Simulation summary

compound & symmetry & case & measured & theory & remark & result \\
\hline
MgNb$_2$O$_6$ & P-31m, trigonal & - & - & DFT-r2SCAN & - & magnetic moment per atom 0.00 μ_B/atom \\
SrAu & Pm-3m, cubic & (211) surface plane & - & DFT-PBE & - & surface energy per unit area 0.52 J/m^2 \\
layer of germanium 60 nm thick, doped with 2×10¹⁹ cm⁻³ phosphorus on a substrate with 1×10¹⁶ cm⁻³ gallium and heat-treated at 633 °C for 30 s & - & - & - & VASP (LDA) & - & active dopant concentration at the surface 1.91 10¹⁹ cm⁻³ \\
cinnabar-type HgTe & - & - & - & r2SCAN+D4 & - & magnetic moment per atom 0.00 μ_B/atom \\
Ba$_4$O$_3$Cl$_2$ & P-3m1, trigonal & - & - & DFT-r2SCAN & - & magnetic moment per atom 0.00 μ_B/atom \\
solid solution of 40 mol% MoS$_2$ in WS$_2$, Nb-doped at a level of 10^20.55 cm⁻³, grown under hydrogen (10^−2 bar, 800 °C, anion share 0.85) and thermally annealed at 500 °C & - & - & - & VASP (PBEsol with hybrid band edges) & hydrogen from H2 or its compound with the anion, whichever gives it the lower chemical potential; in holes, at the solubility limit & log₁₀(doping limit/cm⁻³) 19.79 \\
CaCuBi & P6$_3$/mmc, hexagonal & - & - & r2SCAN+rVV10 & - & magnetic moment per atom 0.00 μ_B/atom \\
4H polytype of SiC containing 10^17.2 Al dopant atoms/cm³ after 1400 °C growth in a 10^−1 bar hydrogen ambient with anion share 1 followed by annealing at 1200 °C & - & - & - & VASP (PBEsol with hybrid band edges) & hydrogen from H2 or its compound with the anion, whichever gives it the lower chemical potential; an upper limit & log₁₀(compensating charge density/cm⁻³) 12 \\
crystal of WS$_2$ with tantalum doping of 10^17.1 per cm³, thermally annealed at 425 °C following 600 °C growth at anion share 0.3 under hydrogen at 10^−3.5 bar & - & - & - & VASP (PBEsol) & hydrogen from H2 or its compound with the anion, whichever gives it the lower chemical potential; an upper limit & log₁₀(compensating charge density/cm⁻³) 12 \\
crystal of GaAs with zinc doping of 10^17.44 per cm³, thermally annealed at 600 °C following 600 °C growth at anion share 0.4 under hydrogen at 10^−4 bar & - & - & - & HSE (33% exact exchange) defect energies in mass action & - & log10 of the hole concentration in cm⁻³ 17.39; chemical-potential supersaturation -0.687 eV \\
Cu$_2$SO$_4$ & Fddd, orthorhombic & - & - & DFT-r2SCAN & - & volume 12.6 A^3/atom \\
CaAl$_4$O$_7$ & C2/c, monoclinic & gap: HSE06, wavelength: 589, thickness: 500 & - & r2SCAN+rVV10 & - & calculated Kane energy at the minimum direct band gap 0.85 eV \\
PtIn3 & P42/mnm & (100) surface & - & DFT-PBE & perhaps lowered by a distortion & surface energy per unit area 0.36 J/m^2 \\
LaNiIn & C2/m, monoclinic & (100) surface plane & - & RPBE & on (100), nearest to In and Ni & RPBE energy barrier for dissociative chemisorption of N$_2$(g) 0.77 eV; RPBE energy of the N$_2$ dissociation transition state relative to the gas-phase molecule and clean surface 0.77 eV; E$_{ads}$(dissociated N$_2$, adjacent fragments, RPBE) -0.26 eV \\
MgAu$_9$ & P2/m, monoclinic & - & - & DFT-r2SCAN & - & volume 17.5 A^3/atom \\
AgSnF$_7$ & P-1, triclinic & (001) surface plane & - & rev-vdW-DF2 & - & ionization potential 9.56 eV \\
Cu$_2$HgS$_2$ & C2/m, monoclinic & - & - & DFT-r2SCAN & - & ΔH$_f$ -0.19 eV atom⁻¹ \\
CeIr$_2$Be$_2$ & I4/mmm, tetragonal & (112) surface plane & - & DFT-r2SCAN & - & surface energy per unit area 1.38 J/m^2 \\
OsSi & Pm-3m & - & density 13.98 g/cm³ (CsCl type) & DFT-PBE & - & volumetric mass density 14.00 g cm⁻³; cohesive energy 6.81 eV atom⁻¹; density of states at the Fermi level 0.15 per eV per atom \\
face-centered tetragonal In & - & - & volume 26.14 Å³/atom (diffraction) & DFT-PBE & - & volume 27.5 A^3/atom \\
LiMg$_6$Zn$_2$ScO$_{10}$ & C2/m, monoclinic & - & - & DFT-HSE06 & - & calculated smallest direct gap 5.88 eV \\
Cu: the Cu(111) surface with 1 F and 2 S added, structure a57ff9 & - & - & - & our DFT code (PBEsol) & - & energy relative to the starting structure 0.03 eV \\
Mg$_3$Ti$_2$O$_5$ & P-3m1, trigonal & - & - & DFT-r2SCAN & - & calculated VBM–CBM gap 0.62 eV \\
Y2NiRu & Fm-3m & - & - & DFT-r2SCAN & - & volume 19.5 A^3/atom \\
K$_2$NaMgH$_5$ & P4/nmm, tetragonal & - & - & DFT-r2SCAN & - & volumetric mass density 1.47 g cm⁻³; decomposition energy (negative if stable) 50 meV atom⁻¹; cohesive energy 2.08 eV atom⁻¹ \\
kyawthuite (BiSbO4) & C2/c & - & - & a learned potential, on slabs that it relaxed and DFT didn't & - & Wulff-averaged surface energy from slabs optimized by a machine learning interatomic potential without DFT relaxation 1.02 J/m^2; Wulff area fraction of the main facet family from slabs relaxed with a machine-learning potential but not with DFT 41 %; Wulff shape flatness (MLIP-relaxed slabs, no DFT relaxation) 1.1; equilibrium morphology elongation (slabs optimised with an ML potential, not with DFT) 1.04; Wulff shape sphericity (MLIP-relaxed slabs, no DFT relaxation) 0.87 \\
ScZrPt & Fmmm, orthorhombic & - & - & DFT-r2SCAN & - & volumetric mass density 8.92 g cm⁻³; decomposition energy (negative if stable) 94 meV atom⁻¹; cohesive energy 5.98 eV atom⁻¹; density of states at the Fermi level 0.65 per eV per atom \\
Cs$_7$Li$_2$Si$_2$O$_8$ & P-1, triclinic & - & - & DFT-PBE & - & volume 36.8 A^3/atom \\
Mg3PN & Pnma & - & - & r2SCAN+rVV10 & - & ΔH$_f$ -0.92 eV atom⁻¹ \\
Cs$_2$CuAuS$_2$ & C2/m, monoclinic & - & - & r2SCAN+rVV10 & - & ΔH$_f$ -0.87 eV atom⁻¹ \\
AcRu$_2$C$_2$ & Fddd, orthorhombic & (111) surface plane & - & RPBE & - & carbon adsorption energy calculated with the RPBE functional 1.88 eV; oxygen adsorption energy calculated with the RPBE functional -0.59 eV; RPBE adsorption energy of C relative to that of O 2.47 eV \\
Li$_2$Cr$_3$VO$_8$ & R-3m, rhombohedral & - & - & r2SCAN+U & - & highest magnetic moment on any atom 2.38 Bohr magnetons; μ$_{0M}$ 0.00 T; ferromagnetic stabilization energy relative to the lowest competing magnetic order -19 meV per magnetic atom \\